crystal; space group; case; method; calculated band gap [eV]; measured
MgZn2O3; I4/mmm; +0.8% biaxial strain in the (001) plane; mBJ; 3.49; MgZn2O3 (alloy, P63mc): band gap = 3.99 eV (film, optical transmission)
tetragonal ZrSnO4; No. 109; -; r2SCAN+rVV10; 3.06; -